First-principles data

LaLuS₃ (lanthanum lutetium sulfide) [P3m1] / PET-OMat-S (machine-learned potential) / C11: 86.52 GPa / C12: 69.37 GPa / C13: 49.66 GPa / C33: 66.62 GPa / C44: 33.94 GPa
ThRu₂Sn₂ intermetallic [I4/mmm] / PBEsol / C33: 218.8 GPa / C44: 39.08 GPa / ν (Hill average): 0.404
ZnSnO2 [P4mm] / PBEsol0 / computed Eg (direct): 3.185 eV
VCr2AlO6 [R3], +2% biaxial strain in the (0001) plane, other dimensions held / SevenNet-0+D3(BJ) (machine-learned potential) (remark: not the ground state) / E_strain: 10.99 meV per atom / average in-plane stress (tensile positive): 8.557 GPa
Ge₂STe [Cm] / PBEsol / cell length a: 7.136 Å / cell length b: 3.981 Å / c: 6.800 Å / theoretical density: 5.553 g/cc / mean nearest-neighbour (NN) spacing: 2.590 Å / ∠(a, c) of the conventional cell: 109.3 degrees
VW₄Si₁₀ (vanadium tungsten silicide) [I4/mmm], under 4 GPa pressure / PBE / computed band gap: 0.00 eV
W4SeS7 [Cm] / GFN1-xTB (tight binding) (remark: doubtful) / average electron effective mass: 0.80 m₀
Cs₂ClBr [C2/m], -0.8% isotropic strain within the (001) plane / PET-OMat-S (machine-learned potential) / E_strain: 0.389 meV per atom / average in-plane stress (tensile positive): -0.166 GPa
In₂GaAs₃ (indium gallium arsenide) [Imm2], -1% isotropic strain within the (001) plane / PBE / E_strain: 1.566 meV per atom / average in-plane stress (tensile positive): -0.826 GPa
Mg₂GeSiO₆ [Cc] / PBEsol / shortest O–neighbor distance in the first coordination shell: 1.614 Å / longest O bond length in the first coordination shell: 1.799 Å
TiTaO₄ (titanium tantalum oxide) [I-4m2] / PBE / average volume per atom: 12.7 Å^3/atom
CoIn₂ intermetallic [C2/c] / PET-OMat-S (machine-learned potential) / average volume per atom: 18.7 Å^3/atom; vs observed: CoIn2 (Fddd): volume 18.46 Å³/atom (diffraction)
TaWS3Se, sheet, +2% uniaxial strain in its plane, at right angles to a shortest lattice vector / r2SCAN+rVV10 / density of states N(E) averaged over approximately EF ± 0.2 eV: 0.431 states/eV per atom
beta-Sn₃N₄ [P6₃/m] / PET-OMat-S+D3(BJ) (machine-learned potential) (remark: without LO-TO splitting) / ω_max(Γ): 756 cm^-1
Ru4GeSi3 [R3] / SevenNet-0 (machine-learned potential) (remark: without LO-TO splitting) / ω_max(Γ): 347 cm^-1
AlB2N3 [Cm], -1.2% biaxial strain in the (001) plane / MS2 / average electron effective mass: 1.01 m₀
Sr₄As₂O [I4/mmm] / PBE / cell length a: 4.883 Å / c: 16.45 Å / theoretical density: 4.370 g/cc / mean nearest-neighbour (NN) spacing: 2.757 Å; vs observed: a = 4.831 Å
MgZnTe2 [P-4m2] / MACE-MPA-0+D3(BJ) (machine-learned potential) (remark: without LO-TO splitting) / ω_max(Γ): 266 cm^-1
Ti2Mo9Cu [C2/m], +1.12% shear strain between [100] and [001] / EAM (force field) / E_strain: 0.635 meV per atom / τ_shear: 1.154 GPa
CaSrHg₂ intermetallic [Fm-3m] / PBEsol / lowest q = 0 optical phonon frequency ν_opt (minus sign if imaginary): 49.00 cm^-1
Ni₂AlFe intermetallic [P4/mmm] / PBEsol / density of states N(E) averaged over approximately EF ± 0.2 eV: 0.788 states/eV per atom / avg. Fermi velocity vF: 3.212 10⁵ m/s / spin polarization near the Fermi level: -51.49 % / highest spin moment of any atom: 2.805 μ_B
PbZrO₃ (lead zirconium oxide) [Amm2] / PET-MAD-S 1.6 (machine-learned potential) / lowest q = 0 optical phonon frequency ν_opt (minus sign if imaginary): -70.83 cm^-1
YInAlN₃ (yttrium indium aluminum nitride) [C2/m] / PET-OMAD-S (machine-learned potential) / Voigt–Reuss–Hill shear modulus: 101.5 GPa / Young's modulus E in the Hill approximation: 254.4 GPa / ν (Hill average): 0.253 / longitudinal sound speed in the polycrystalline material: 6.967 km s⁻¹ / speed of sound (shear waves, polycrystal): 4.009 km s⁻¹ / elastic-constant Debye temperature TD: 579.8 K
MgV₂O₄ (magnesium vanadium oxide) [Imma], [100]–[001] shear strain: +3% / PBE / total magnetic moment per atom: 0.57 Bohr magnetons per atom
LaYSc₂In₂N₆ [C2], under 2 GPa pressure / PBE / average volume per atom: 13.6 Å^3/atom
ZrTi₂Cr₂N₅ (zirconium titanium chromium nitride) [R3m], uniaxially strained by +1% along [0001] / PBE / cell length a: 3.053 Å / c: 36.49 Å / theoretical density: 6.106 g/cc / mean nearest-neighbour (NN) spacing: 2.120 Å / shortest Cr–neighbor distance in the first coordination shell: 2.087 Å / longest Cr bond length in the first coordination shell: 2.108 Å
rock-salt HfC [Fm-3m], ε = +2% along [001], all other strain components zero / PBE / mean nearest-neighbour (NN) spacing: 2.324 Å / shortest Hf–neighbor distance in the first coordination shell: 2.324 Å / longest Hf bond length in the first coordination shell: 2.370 Å
tetragonal TlS [I4/mcm], under 8 GPa pressure / r2SCAN / volume change: -16.13 %
WVN2 [P3m1] / PET-OMat-S (machine-learned potential) / average volume per atom: 9.5 Å^3/atom
Ce [P63/mmc] / PBEsol (remark: doubtful) / theoretical density: 9.743 g/cc / mean nearest-neighbour (NN) spacing: 3.121 Å / cell length a: 3.121 Å / minimum Ce–neighbor distance d_min: 3.121 Å; vs observed: Ce (gamma, Fm-3m): density 6.77 g/cm³ (293 K)
AlGaV₂Se₈ (aluminum gallium vanadium selenide) [C2], +1.5% isotropic strain within the (001) plane / PBE0+D3(BJ)-ATM / computed band gap: 1.61 eV
TaNbN2 [Imm2] / PBEsol / theoretical density: 11.76 g/cc / mean nearest-neighbour (NN) spacing: 2.207 Å / cell length a: 2.887 Å / cell length b: 2.888 Å / c: 10.22 Å / average nearest-neighbor distance at the 6-coordinate N site: 2.219 Å